DFT results

At the DFT (PBE) level, AgCrS2 (R3m) shows a volume of 18.5 Å³/atom. As measured, it has a volume of 18.11 Å³/atom (diffraction).